First-principles data

* hexagonal MgCo6Ga6 [P6/mmm, hexagonal]: DFT (PBEsol) magnetization M 0.2 Bohr magnetons per atom
* magnesioferrite (MgFe2O4): AM05 (remark: not the ground state) magnetization M 1.3 Bohr magnetons per atom; vs measured: saturation moment per atom = 0.157 μB (spinel, extrapolated to 0 K)
* ZrSiO4 [F-43m]: rigid-ion Morse (force field) (remark: without LO-TO splitting) ω_max(Γ) 1073 cm⁻¹; vs measured: ZrSiO4 (zircon, tetragonal, I41/amd): highest zone-centre phonon = 1008 cm⁻¹ (Raman spectroscopy)
* trigonal Hf2ZrC2N [P3m1, trigonal], -1.2% biaxial strain in the (0001) plane: PET-OMat-S (machine-learned potential) volume per atom 12 A^3/atom
* Ni10Zn3Si3 [Amm2], -0.75% biaxial strain in the (010) plane: DFT (PBEsol) cell length a 7.309 angstrom, b lattice parameter 6.433 angstrom, unit-cell parameter c 7.407 angstrom, ρ 8.270 g/cm^3, mean nearest-neighbor separation 2.347 angstrom, shortest Ni nearest-neighbour distance 2.279 angstrom
* cubic Au3Si [Fm-3m, cubic]: TPSS D(E) averaged from about 0.2 eV below to about 0.2 eV above EF 0.182 states/eV per atom, average band velocity magnitude at EF 11.62 10⁵ m/s
* hexagonal LaRe3Si2 [P6/mmm, hexagonal], +1% biaxial strain in the (0001) plane: DFT (PBEsol) cell length a 5.490 angstrom, unit-cell parameter c 3.965 angstrom, ρ 12.09 g/cm^3, mean nearest-neighbor separation 2.643 angstrom, shortest Si nearest-neighbour distance 2.538 angstrom, longest Si bond length in the first coordination shell 2.538 angstrom
* Zr2As3NS12 [Pm]: DFT (r2SCAN) mean distance d_avg of the 3 nearest atoms from the N site 1.783 angstrom